DFT results

GGA-PBE gives rhombohedral La5 O9 Y1 (R3) (under biaxial strain of +1.2% in the (0001) plane) a lattice constant a of 6.829 Å, a lattice constant c of 18.15 Å, a density of 6.302 g/cm³, a mean distance to the nearest neighbour of 2.391 Å, a shortest distance from La to its first shell of neighbours of 2.369 Å and a longest distance from La to its first shell of neighbours of 2.775 Å.

GGA-PBE predicts that cubic Ge6 Mg6 Mn16 Si1 (Fm-3m) has a lattice constant a of 11.92 Å.

GGA-PBE predicts that indium phosphide (InP) has a lattice constant a of 5.956 Å, a density of 4.584 g/cm³, a mean distance to the nearest neighbour of 2.579 Å and a shortest distance from In to another atom of 2.579 Å. When it is measured, a = 5.86 Å (zinc blende, powder XRD) and the density is 4.78 g/cm³ (single crystal, 298 K).

GGA-PBEsol predicts that NiCuAl2 (P4/mmm) (+1% uniaxial strain along [001]) has a lattice constant a of 2.873 Å, a lattice constant c of 5.946 Å, a density of 5.962 g/cm³, a mean distance to the nearest neighbour of 2.498 Å, a shortest distance from Cu to its first shell of neighbours of 2.558 Å and a longest distance from Cu to its first shell of neighbours of 2.973 Å.

GGA-PBEsol gives PtPdGeSi (Pmc21) a lattice constant a of 3.589 Å, a lattice constant b of 6.097 Å, a lattice constant c of 5.631 Å, a density of 10.84 g/cm³ and a mean distance to the nearest neighbour of 2.458 Å.

GGA-PBEsol gives Sn4GeS3Te2 (Cm) (+1.5% uniaxial strain along [010]) a lattice constant a of 7.178 Å, a lattice constant b of 4.221 Å, a lattice constant c of 17.14 Å, a density of 5.811 g/cm³, a mean distance to the nearest neighbour of 2.849 Å and a shortest distance from Te to its first shell of neighbours of 2.877 Å.

r²SCAN predicts that Ta3NbC4 (C2/m) (+1% uniaxial strain along [001]) has a lattice constant a of 10.47 Å, a lattice constant b of 3.155 Å, a lattice constant c of 5.533 Å, a density of 12.63 g/cm³, a mean distance to the nearest neighbour of 2.232 Å and a shortest distance from Nb to its first shell of neighbours of 2.252 Å.

GGA-PBEsol gives Mg3ZnS3Se (Pmm2) a lattice constant a of 3.982 Å, a lattice constant b of 8.038 Å, a lattice constant c of 5.615 Å, a density of 2.896 g/cm³, a mean distance to the nearest neighbour of 2.408 Å and a shortest distance from S to its first shell of neighbours of 2.342 Å.

GGA-PBEsol predicts that NbVN2 (Pmm2) (-0.5% uniaxial strain along [100]) has a lattice constant a of 2.828 Å, a lattice constant b of 5.494 Å, a lattice constant c of 9.821 Å, a density of 7.481 g/cm³, a mean distance to the nearest neighbour of 2.100 Å and a shortest distance from Nb to its first shell of neighbours of 2.135 Å.

GGA-PBEsol gives hexagonal P8 Si3 Zr3 (P-6) a lattice constant a of 9.224 Å, a lattice constant c of 3.556 Å, a density of 3.839 g/cm³, a mean distance to the nearest neighbour of 2.358 Å, a shortest distance from P to its first shell of neighbours of 2.222 Å and a longest distance from P to its first shell of neighbours of 2.781 Å.

r2SCAN+rVV10 gives trigonal C3 Pb1 Si3 Sn1 (P3m1) (under biaxial strain of +1.6% in the (0001) plane) a lattice constant a of 3.171 Å, a lattice constant c of 14.27 Å, a density of 5.961 g/cm³, a mean distance to the nearest neighbour of 2.063 Å, a shortest distance from C to its first shell of neighbours of 1.904 Å and a longest distance from C to its first shell of neighbours of 1.924 Å.

r²SCAN predicts that tetragonal O6 Pb2 Ta1 Zr1 (P4/mmm) (at p = 4 GPa) has a lattice constant a of 5.781 Å, a lattice constant c of 4.081 Å, a density of 9.531 g/cm³, a mean distance to the nearest neighbour of 2.183 Å, a shortest distance from Ta to its first shell of neighbours of 1.987 Å and a longest distance from Ta to its first shell of neighbours of 2.040 Å.

GGA-PBEsol predicts that zincblende iron mononitride has a lattice constant a of 4.175 Å, a density of 6.375 g/cm³, a mean distance to the nearest neighbour of 1.808 Å, a shortest distance from Fe to its first shell of neighbours of 1.808 Å and a longest distance from Fe to its first shell of neighbours of 1.808 Å. In the lab, it shows a = 4.307 Å (diffraction).

GGA-PBEsol predicts that rhombohedral Al2 As1 In3 Sb4 (R3m) has a lattice constant a of 4.442 Å, a lattice constant c of 54.58 Å, a density of 5.128 g/cm³ and a mean distance to the nearest neighbour of 2.693 Å.

GGA-PBEsol predicts that Ta2W3C2N3 (P3m1) (+1% biaxial strain in the (0001) plane) has a lattice constant a of 2.937 Å, a lattice constant c of 14.16 Å, a density of 15.37 g/cm³, a mean distance to the nearest neighbour of 2.196 Å, a shortest distance from N to its first shell of neighbours of 2.184 Å and a longest distance from N to its first shell of neighbours of 2.255 Å.

GGA-PBE gives tetragonal Ca2 O6 Sb1 Ta1 (I4/m) a lattice constant a of 5.780 Å, a lattice constant c of 8.361 Å, a density of 5.692 g/cm³, a mean distance to the nearest neighbour of 2.117 Å, a shortest distance from Ta to its first shell of neighbours of 1.980 Å and a longest distance from Ta to its first shell of neighbours of 2.007 Å.